{"compound": "orthorhombic GeNa2Zn", "space_group": "Cmcm", "method": "DFT-r2SCAN", "calculated band gap [eV]": 0.00}
{"compound": "monoclinic Mn3Pt7", "space_group": "C2/m", "method": "DFT-r2SCAN", "calculated band gap [eV]": 0.00}
{"compound": "monoclinic Mg2Rb2S3", "space_group": "C2/m", "method": "DFT-HSE06", "calculated band gap [eV]": 3.33}
{"compound": "orthorhombic NiRh5Ti2", "space_group": "Pbam", "method": "DFT-r2SCAN", "calculated band gap [eV]": 0.00}
{"compound": "orthorhombic Fe13Zn3", "space_group": "Amm2", "method": "DFT-r2SCAN", "calculated band gap [eV]": 0.00}
{"compound": "monoclinic ClFO7Pb2Se2Ti", "space_group": "P21", "method": "DFT-HSE06", "calculated band gap [eV]": 3.69, "observed": "band gap = 3.34 eV (monoclinic)"}
{"compound": "POClF2", "space_group": "Pnma", "method": "GW (G0W0 from r2SCAN)", "calculated band gap [eV]": 10.18}
{"compound": "YSb3S6", "space_group": "P21/m", "method": "r2SCAN+rVV10", "calculated band gap [eV]": 1.06}
{"compound": "MgSO4·H2O", "space_group": "C2/c", "method": "DFT-HSE06", "calculated band gap [eV]": 7.77}
{"compound": "rhombohedral SbSiTe3", "space_group": "R-3", "method": "DFT-HSE06", "calculated band gap [eV]": 1.05, "observed": "band gap = 0.6 eV (powder, optical absorption edge)"}
{"compound": "K2NiF4-type Ba2O4Zr", "method": "DFT-HSE06", "calculated band gap [eV]": 4.61}
{"compound": "tetragonal SiW2", "space_group": "I4/mcm", "method": "DFT-r2SCAN", "calculated band gap [eV]": 0.00}
{"compound": "triclinic Ba4Bi2O9", "space_group": "P-1", "method": "GW (G0W0 from r2SCAN)", "calculated band gap [eV]": 2.54}
{"compound": "tetragonal ordered Mg0.25Zn0.75Te", "space_group": "I-42m", "method": "DFT-HSE06", "calculated band gap [eV]": 2.46, "observed": "Mg0.25Zn0.75Te (alloy, F-43m): band gap = 2.4 eV (UV-vis-NIR transmittance)"}
{"compound": "monoclinic CsSb5Te8", "space_group": "C2/m", "method": "DFT-HSE06", "calculated band gap [eV]": 0.61}
{"compound": "alpha-cristobalite O2Si", "space_group": "P41212", "method": "DFT-HSE06", "calculated band gap [eV]": 7.51, "observed": "O2Si (amorphous, fused silica): band gap = 9.0 eV (298 K)"}
{"compound": "orthorhombic CoO6Y3", "space_group": "Cmc21", "method": "DFT-HSE06", "calculated band gap [eV]": 3.34}
{"compound": "rhombohedral B2LuO6Sc", "space_group": "R-3", "method": "DFT-HSE06", "calculated band gap [eV]": 6.59}
{"compound": "rhombohedral HfN2Sc2", "space_group": "R-3m", "method": "DFT-r2SCAN", "calculated band gap [eV]": 0.00}
{"compound": "rhombohedral P2S6Sn", "space_group": "R3", "method": "DFT-HSE06", "calculated band gap [eV]": 2.16, "observed": "band gap = 2.3 eV (layered rhombohedral R3, single crystal, UV-Vis-NIR transmission)"}
{"compound": "InO4V-III", "method": "DFT-HSE06", "calculated band gap [eV]": 4.71}
{"compound": "trigonal AlFeMn7Ta3", "space_group": "P3m1", "method": "DFT-r2SCAN", "calculated band gap [eV]": 0.00}
{"compound": "stannite Cu2HgSiTe4", "method": "r2SCAN+rVV10", "calculated band gap [eV]": 0.30}
{"compound": "orthorhombic S2SeY2", "space_group": "Immm", "method": "G0W0 with spin-orbit coupling", "calculated band gap [eV]": 3.20}
{"compound": "MgSnN2", "space_group": "Pmc21", "method": "DFT-HSE06", "calculated band gap [eV]": 2.13, "observed": "MgSnN2 (alloy, Fm-3m): band gap = 2.3 eV"}
{"compound": "Na4Ti5O12", "space_group": "P-3", "method": "DFT-r2SCAN", "calculated band gap [eV]": 3.05}
{"compound": "1T-ZrS2", "space_group": "P-3m1", "system": "no spin", "method": "r2SCANh", "calculated band gap [eV]": 1.93, "observed": "ZrS2 (P-3m1): band gap = 1.68 eV (n-type)"}
{"compound": "Na2S", "space_group": "Pnma", "method": "DFT-HSE06", "calculated band gap [eV]": 3.28}
{"compound": "hexagonal AsP2Sr3", "space_group": "P-62m", "method": "DFT-HSE06", "calculated band gap [eV]": 1.06}
{"compound": "orthorhombic AsGePZn", "space_group": "I212121", "method": "DFT-HSE06", "calculated band gap [eV]": 1.65}
{"compound": "D03 Mn3Si", "method": "DFT-r2SCAN", "calculated band gap [eV]": 0.00, "observed": "band gap = 0 eV (a metal, no gap)"}
{"compound": "rock-salt CaTe", "method": "DFT-HSE06", "calculated band gap [eV]": 2.33, "observed": "optical gap = 4.1 eV"}